Simulation summary

Within HSE06 hybrid DFT, TaVO5 [#10] (at 15 gigapascals) is found to have a theoretical smallest direct gap of 2.067 eV.
Within r2SCAN meta-GGA, NiGe2 [#64] ((001) biaxial strain, ε = +1%) is found to have a density of states within about 0.4 eV of the Fermi level of 0.361 states/eV per atom and a mean in-plane stress, positive in tension of 2.353 GPa.
rock-salt PbTe [Fm-3m] was studied in DFT (PBEsol), where its shear modulus (Hill average) equals 27.39 GPa, its Young's modulus (Hill average) equals 68.34 GPa, its elastic constant C11 equals 126.5 GPa, its elastic constant C12 equals 4.38 GPa and its elastic constant C44 equals 14.93 GPa. As measured, PbTe (Fm-3m) has a shear modulus of 22.6 GPa, a Young's modulus of 56 GPa (cubic, polycrystal, 293 K, isotropic average from single-crystal data), a C11 of 107.2 GPa (302 K, ultrasonic pulse-echo), a C12 of 7.64 GPa (altaite, 298 K) and a C44 of 13 GPa (rock salt, 300 K).
Within DFT (PBE), rutile VO2 [P42/mnm] (at 3 GPa) is found to have a volume of 10 Å³ per atom. When VO2 (P42/mnm) at ambient pressure is measured, the volume is 9.77 Å³/atom (diffraction).
TiTaAg2 [#123] was studied in EAM (force field) (remark: doubtful: it relaxed to a cell whose proportions differ from the given one's by over 8%), where its elastic constant C11 equals 255.2 GPa, its elastic constant C12 equals 52.98 GPa, its elastic constant C13 equals 99.83 GPa, its elastic constant C33 equals 161.9 GPa and its elastic constant C44 equals 44.04 GPa.
NbMoCo6 [P-6m2] (-0.75% uniaxial strain along [0001]) was studied in LDA (VWN), where its theoretical band gap equals 0.0 eV.
Cs2Ge2Br3I3 [#8] ((001) biaxial strain, ε = -1.2%) was studied in PET-OMat-S (machine-learned potential), where its volume equals 42 Å³ per atom.
Within DFT (PBE), NiGa2Se4 [#121] ((001) biaxial strain, ε = +0.5%) is found to have a volume of 24 Å³ per atom.
Ba2HfPbO6 [P4/mmm] was studied in HSEsol, where its theoretical band gap equals 1.4 eV.
Within r2SCAN+D3(BJ), HfTi3O8 [C2/m] (+1.6% uniaxial strain along [001], other dimensions held) is found to have a theoretical smallest direct gap of 2.282 eV.
Within PBEsol+D3(BJ)-ATM, α-MgH2 (remark: without LO-TO splitting) is found to have a top optical phonon of 1516 cm⁻¹.
W7Nb [#115] was studied in rVV10 (remark: doubtful), where its density of states within about 0.2 eV of the Fermi level equals 0.474 states/eV per atom.
Within DFT-LDA, LiRuIn2 [#225] is found to have a density of states within about 0.2 eV of the Fermi level of 0.480 states/eV per atom and a mean Fermi velocity of 6.592 10⁵ m/s.
rocksalt AgCl ((111) biaxial strain, ε = -1%) was studied in DFT (PBE), where its lowest optical phonon at the zone centre (negative if imaginary) equals 92.29 cm⁻¹, its mean electronic relative permittivity equals 4.966, its long-wavelength refractive index (mean over directions) equals 2.228 and its birefringence (extraordinary less ordinary index) equals 0.018. Experiment gives unstrained AgCl (Fm-3m) an electronic permittivity of 3.9 and a refractive index of 2.0105 (at 1500 nm, 297 K).
Sn5Si3 [#215] was studied in MACE-MPA-0 (machine-learned potential), where its shear modulus (Hill average) equals 19.82 GPa, its Young's modulus (Hill average) equals 53.48 GPa, its elastic constant C11 equals 78.23 GPa, its elastic constant C12 equals 49.46 GPa, its elastic constant C44 equals 24.57 GPa and its Poisson's ratio (Hill average) equals 0.349.
ScGaN2 [#166] (under uniaxial strain of -3% in the [11-20] direction) was studied in DFT-LDA, where its mean electron mass equals 0.48 electron masses.
KNbSe2 [P63/mmc] (-3% biaxial strain in the (0001) plane) was studied in DFT (PBE) (remark: without LO-TO splitting), where its top optical phonon equals 309 cm⁻¹.
Within DFT (PBE), Ge2SSe3 [#5] (under uniaxial strain of +1.6% in the [001] direction, other dimensions fixed) is found to have an energy relative to the unstrained cell of 0.708 meV/atom and a uniaxial stress, positive in tension of 0.487 GPa.
Within DFT (PBE), PtF2 [#136] (remark: doubtful: it relaxed to a cell whose proportions differ from the given one's by over 8%) is found to have a density of states within about 0.2 eV of the Fermi level of 0.768 states/eV per atom.
CdZnS2 [#160] was studied in PET-OMat-S (machine-learned potential), where its volume equals 23 Å³ per atom.
Cd4Be3SeTe6 [R3m] was studied in PET-MAD-S 1.6 (machine-learned potential), where its lowest optical phonon at the zone centre (negative if imaginary) equals 19.56 cm⁻¹.
Within DFT (PBE), TaNbN [#156] (remark: without LO-TO splitting) is found to have a top optical phonon of 534 cm⁻¹.
Co3Pd [#164] (under uniaxial strain of -3% in the [0001] direction) was studied in DFT (PBEsol), where its net moment equals 1.3 μB per atom.
NaCl-type SnAs was studied in PW91, where its volume equals 25 Å³ per atom.